First-principles data

formula, space group, case, theory, remark, result, lab value
chromium(II) diphosphate (Cr2P2O7), P21/c, constrained to the Co2P2O7 lattice, DFT (r2SCAN), doubtful, directionally averaged hole effective mass (harmonic mean) 3.759 m0, -
C20H16Br2, P-1, "ε_biax = +1.6% in the (001) plane, all other strains zero", r2SCAN+D3(BJ), -, strain-induced change in total energy 0.343 meV/atom; half-trace of the in-plane stress tensor (compression negative) 0.307 GPa, -
Pb6CdS7, I4/mmm, biaxially strained by +1% in the (001) plane, DFT (PBEsol), -, volume per atom 25.4 Å³/atom, -
PtAgCu6, P4/mmm, -, DFT (PBEsol), -, volume per atom 12.5 Å³/atom, -
21H-silicon carbide, -, biaxially strained by -3% in the (0001) plane, EDIP (force field), -, volume per atom 9.9 Å³/atom, "unstrained SiC (24-layer polytype, R3m): volume = 10.37 Å³/atom (diffraction)"
TaW2S2Se4, P3m1, pressurized to 1 GPa, HSE06+D3(BJ), -, density of states N(E) averaged over approximately E_F ± 0.2 eV 0.226 states/eV per atom, -
Sr3Ca3HfO8, C2/m, under uniaxial strain of -1% in the [001] direction, DFT (PBEsol), -, strain-induced change in total energy 0.839 meV/atom; applied uniaxial stress (σ > 0 for tension) -1.555 GPa, -
carbon disulfide (CS2), Cmce, pressurized to 3 GPa, r2SCAN+D3(BJ), -, volume per atom 20.7 Å³/atom, -